Calculated properties

With HSE06, we obtain for NaLaGe (Pnma) a calculated electronic band gap of 0.00 eV.
Calculations on Cs2VAsO5 (Pma2) with HSE06 yield a calculated minimum direct energy gap of 2.96 eV.
Calculations on Bi2Si2O7 (C2) with r²SCAN yield a ρ_calc of 5.64 g/cm^3 and a cohesive energy per atom of 5.25 eV/atom.
With r²SCAN, we obtain for TaW2Ni2C3 (I4/mmm) a ρ_calc of 13.56 g/cm^3, a cohesive energy per atom of 7.04 eV/atom and a total density of states (TDOS) at E_F of 0.30 per eV per atom.
With r²SCAN, we obtain for Ce2Pt (Pnma) a net spin moment of 0.78 μB/atom.
With r²SCAN+U, we obtain for InMoF6 (R-3) a ρ_calc of 4.68 g/cm^3 and a formation energy ΔE_cp relative to the most competing phases of 2 meV/atom.
With r²SCAN+U, we obtain for AgMn3O6 (P2/m) a volume per atom of 13.8 Å³ per atom.
With PBE, we obtain for La3TlN (Pm-3m) an E_f of -0.82 eV/atom.
With HSE06, we obtain for Lu2BeZrO6 (Cmc21) a net spin moment of 0.00 μB/atom.
Calculations on SrLaCoO4 (C2/m) (transition: Néel) with r²SCAN+U fit to orders, Monte Carlo yield a T_N (fit to magnetic configurations) of 71 K.
Calculations on CaMgZnN2 (P3m1) with r²SCAN yield a calculated minimum direct energy gap of 1.67 eV. In experiments on CaMgZnN2 (alloy, P-3m1), the band gap is 2.45 eV (300 K, band-to-band photoluminescence peak).
Calculations on ordered Sr0.5Ca0.5Br2 (P2/c) with DD-r²SCANH with spin-orbit coupling yield a DD-r2SCANH minimum direct gap minus fundamental gap of 0.00 eV.
With PBE, we obtain for Zr2Re3Ru (P63/mmc) an incompressibility of 242 GPa.
With r²SCAN, we obtain for In2WO6 (P21212) a volume per atom of 12.3 Å³ per atom.
With PBE, we obtain for Ni6P (Cmcm) a ρ_calc of 8.27 g/cm^3, a formation energy ΔE_cp relative to the most competing phases of 41 meV/atom, a cohesive energy per atom of 4.79 eV/atom and a total density of states (TDOS) at E_F of 0.96 per eV per atom.
With r²SCAN, we obtain for ScMnFe (Imma) a net spin moment of 0.00 μB/atom.
With r²SCAN+D4, we obtain for P2ICl7 (Cm) an E_f of -0.67 eV/atom.
With PBEsol, we obtain for fluorite-type PtGa2 a ρ_calc of 10.71 g/cm^3 and a total density of states (TDOS) at E_F of 0.38 per eV per atom.
Calculations on K2PtSb2 (Cmcm) with r²SCAN+rVV10 yield an E_f of -0.55 eV/atom.
With r²SCAN+rVV10, we obtain for RaSr2Bi2 (Pnma) a volume per atom of 42.6 Å³ per atom.
Calculations on Gd2Ta2C3 (R-3m) with r²SCAN+rVV10 yield a net spin moment of 0.00 μB/atom.
Calculations on Ag3Ni2F7 (C2/m) with r²SCAN+U (remark: the magnetic order is undecided) yield a net spin moment of 0.33 μB/atom.
With r²SCAN+U, we obtain for rock-salt RbF (Fm-3m) a ρ_calc of 3.88 g/cm^3. Experimentally, it has a density of 3.74 g/cm³ (rock-salt).
With r²SCAN, we obtain for CsYMnSe3 (Cmcm) an E_f of -1.70 eV/atom.